Calculated properties

| Compound | Symmetry | System | Theory | Remark | Result | observed |
|---|---|---|---|---|---|---|
| Hf4SnS5Se5 | P3m1 | - | r2SCANh | - | computed direct gap Eg,dir 2.033 eV | - |
| CdPb4S4Se | R3m, #160 | [11-20] axis strained uniaxially by +0.75% | HSE06 | - | computed direct gap Eg,dir 1.026 eV | - |
| ZnSiSbAs | I212121 | - | AM05 | - | computed direct gap Eg,dir 0.348 eV | - |
| Al3As7GaInY2 | Cm, #8 | - | LAK | - | computed direct gap Eg,dir 1.742 eV | - |
| CGeO4 | I-4, #82 | - | HSE06 | - | computed direct gap Eg,dir 7.517 eV; median optical transition energy 14.39 eV | - |
| Br6Ca2LiNa | R3, #146 | - | vdW-DF2 | - | computed direct gap Eg,dir 4.465 eV | - |
| silver gallium diselenide | Ibam, #72 | - | sX-LDA | - | computed direct gap Eg,dir 2.100 eV; direction-averaged hole mass mh (harmonic mean) 0.729 m₀ | AgGaSe2 (chalcopyrite, I-42d): band gap 1.83 eV (300 K) |
| lead carbonate | Pmmn, #59 | - | HSE06 | - | computed direct gap Eg,dir 4.981 eV | PbCO3 (Pnma): band gap 4.4 eV |
| SSe2 | P21, #4 | ε_biax = -1.2% in the (001) plane | HSE06+D3 | - | computed direct gap Eg,dir 2.576 eV; direction-averaged hole mass mh (harmonic mean) 1.196 m₀; E_strained − E_unstrained 0.446 meV per atom; ⟨σ∥⟩ (tension positive) -0.129 GPa | - |
| K2Pb2AsP | R3m | - | evGW0@r2SCAN | - | computed direct gap Eg,dir 0.641 eV | - |
| C4H5NO4Te | P-1, #2 | - | optB88-vdW | - | computed direct gap Eg,dir 1.440 eV | - |
| caesium lead iodide | Cmcm, #63 | ε_biax = -0.8% in the (001) plane | WC | - | computed direct gap Eg,dir 2.243 eV | - |
| NaTaI6 | C2/m | +2% biaxial strain in the (010) plane | LDA | - | computed direct gap Eg,dir 0.978 eV | - |
| Cd6HgTe7 | R3m | - | AM05 | - | computed direct gap Eg,dir 0.426 eV | - |
| BaCu2Se2 | Pnma | +2.4% biaxial strain in the (001) plane | evGW0@r2SCAN | - | computed direct gap Eg,dir 1.253 eV | BaCu2Se2 (Pnma): optical gap 1.8 eV (roughly, at room temperature, by optical transmission and diffuse reflectance, on a polycrystal) |
| β-cristobalite-type germanium oxide | I-42d, #122 | - | Hartree-Fock | - | computed direct gap Eg,dir 14.88 eV | GeO2 (rutile, P42/mnm): band gap 4.68 eV |
| stannite-type Cu2HgS4Sn | - | ε_biax = -1% in the (001) plane | HSE06 | - | computed direct gap Eg,dir 0.798 eV | unstrained Cu2HgS4Sn (I-42m): optical gap 0.9 eV (at an unstated temperature) |
| Ba2H3N3Sr4 | C2/m, #12 | ε_biax = +1.5% in the (010) plane | vdW-DF2 | - | computed direct gap Eg,dir 1.924 eV | - |
| AsCd6Cs3P5Rb3 | P31m, #157 | -2.25% strain along [1-100], no Poisson relaxation | revPBE0 | - | computed direct gap Eg,dir 1.541 eV | - |
| Br5ClRb2Sn | I4mm, #107 | - | HSE06 | - | computed direct gap Eg,dir 2.693 eV; median optical transition energy 9.284 eV | - |
| chalcopyrite silver aluminum diselenide | I-42d, #122 | - | HSE06 | - | computed direct gap Eg,dir 2.326 eV | band gap 2.55 eV (chalcopyrite) |
| C4O2S4 | P21/c | - | B3LYP | - | computed direct gap Eg,dir 3.984 eV | - |
| CsIBr6 | C2/m | - | HSE06 | doubtful: it relaxed to a cell whose proportions differ from the given one's by over 8% | computed direct gap Eg,dir 2.384 eV; energy difference ΔE with respect to the P-1 phase 26.88 meV per atom | - |
| AsIrS | Pmn21, #31 | - | revTPSS | - | computed direct gap Eg,dir 1.477 eV | - |
| Al2Ba2O5 | Immm, #71 | - | GW (G₀W₀@PBEsol) | - | computed direct gap Eg,dir 4.306 eV | - |
| Cd2Zn2Se3Te | P3m1 | - | HSE06 | - | computed direct gap Eg,dir 0.767 eV; median optical transition energy 5.660 eV | - |
| AgAlMg2Te4 | I-42m, #121 | biaxially strained by -1.5% in the (100) plane, cell otherwise fixed | HSE06 | - | computed direct gap Eg,dir 2.744 eV; direction-averaged hole mass mh (harmonic mean) 0.469 m₀; E_strained − E_unstrained 3.872 meV per atom; ⟨σ∥⟩ (tension positive) -1.420 GPa | - |
| GeN4SnZn2 | Pmn21, #31 | biaxially strained by +2.25% in the (010) plane, cell otherwise fixed | DD-r2SCANH | - | computed direct gap Eg,dir 1.610 eV | - |
| tungsten diselenide | P-6m2, #187 | at 0.5 GPa | LDA | - | computed direct gap Eg,dir 1.496 eV | WSe2 (2H, P63/mmc) at ambient pressure: smallest direct gap 1.73 eV |
| cesium hexafluorostannate | Fm-3m, #225 | - | RS-DDH | - | computed direct gap Eg,dir 11.22 eV | - |
| trilithium phosphate | Pnma, #62 | - | AM05 | - | computed direct gap Eg,dir 6.114 eV | optical gap 8.16 eV (single crystal, 293 K, optical absorption edge at K = 100 cm-1) |
| Mg2ZrPbO6 | R3 | on the lattice of Mg2ZrSnO6 | LDA | - | computed direct gap Eg,dir 2.472 eV | - |